compound, space group, system, functional, result, observed
chromium ruthenium iridium oxide (CrRuIrO6), No. 102, -, r²SCAN, density 7.95 g/cm³; energy above competing phases 5 meV/atom; cohesive energy 5.22 eV/atom, -
Al2N2O2Si, No. 160, -, HSE06, calculated least direct gap 4.77 eV, "Al2N2O2Si (beta-sialon, P63/m): band gap 5.0 eV (ceramic)"
CaPb2WO6, R3, -, r²SCAN, density 8.45 g/cm³; energy above competing phases 48 meV/atom; cohesive energy 5.45 eV/atom, -
H2MgO5P2, No. 6, -, PBE, density 1.25 g/cm³; energy above competing phases 23 meV/atom; cohesive energy 4.69 eV/atom, -
BrCl6Ga2Li, No. 1, -, r2SCAN+rVV10, net magnetic moment 0.00 μB/atom, -
ISbSr2, No. 166, -, r²SCAN, density 4.37 g/cm³; cohesive energy 3.43 eV/atom, -
potassium barium niobium oxide (KBa2Nb3O10), No. 38, -, HSE06, calculated band gap 1.74 eV, -
montebrasite (AlHLiO5P), -, -, HSE06, calculated least direct gap 8.05 eV, -
Li2MnOS, No. 123, -, r²SCAN, formation energy -1.66 eV/atom, -
Co2O6Te, No. 136, element: Co, r2SCAN+U+V, mean U by linear response in r2SCAN 7.85 eV; mean V to the ligands by linear response in r2SCAN 1.26 eV, -
HfNi6Si, P4/mmm, -, r²SCAN, calculated band gap 0.00 eV, -
Cd4Br3Cl5, Pm, -, HSEsol, volume 28.5 Å³/atom, -
H3NaSi, No. 62, -, r²SCAN, net magnetic moment 0.00 μB/atom, -
Zr3Pd2CuGa3 intermetallic, No. 189, -, r²SCAN, density 8.21 g/cm³; cohesive energy 4.85 eV/atom; states at Fermi level 0.538 per eV per atom, -
vacancy-ordered double perovskite Br6PtRb2, -, -, r²SCAN, electronic permittivity by r2SCAN 3.97, -
NdZr2Mn6Si6, I4/mmm, -, r²SCAN, volume 15.2 Å³/atom, -
YCuAl intermetallic, No. 189, -, r²SCAN, shear modulus 47 GPa; Young's modulus 119 GPa, -
CsCdI3, C2/m, -, HSE06, volume 59.0 Å³/atom, -
nickel iron oxide (NiFe5O8), No. 12, -, r2SCAN+U, net magnetic moment 0.43 μB/atom, -
barium yttrium sulfide (Ba2Y2S5), No. 12, -, PBE, volume 29.5 Å³/atom, -
AgC2Cs3N2, No. 164, -, r²SCAN, volume 29.9 Å³/atom, -
MgPdHg2Bi2 intermetallic, No. 22, -, PBE, formation energy -0.15 eV/atom, -
silver rhenium oxide (Ag5Re3O12), No. 81, non-spin-polarized, r²SCAN, calculated band gap 2.63 eV, -
Os5Ir7 intermetallic, No. 148, non-spin-polarized, r²SCAN, density 22.51 g/cm³; cohesive energy 7.51 eV/atom; states at Fermi level 0.613 per eV per atom, -
SnRe2O6, C2/m, -, r²SCAN, net magnetic moment 0.00 μB/atom, -
ITeTi, No. 186, -, r2SCAN+rVV10, volume 29.1 Å³/atom, -
lithium manganese iron oxide (LiMnFeO3), No. 20, -, r²SCAN, net magnetic moment 0.00 μB/atom, -
AsO3Sb, No. 14, -, HSE06, calculated band gap 4.36 eV, -
ytterbium osmium silicide (YbOsSi2), No. 63, -, r²SCAN, volume 17.8 Å³/atom, -
BiCl4Lu3O4, No. 99, -, r2SCAN+rVV10, bulk modulus 74 GPa, -
cesium rubidium phosphide (CsRbP3), No. 69, -, r²SCAN, density 3.00 g/cm³; energy above competing phases 1 meV/atom; cohesive energy 2.91 eV/atom, -
sodium nickel fluoride (NaNi2F6), No. 31, -, r2SCAN+U, net magnetic moment 0.33 μB/atom, -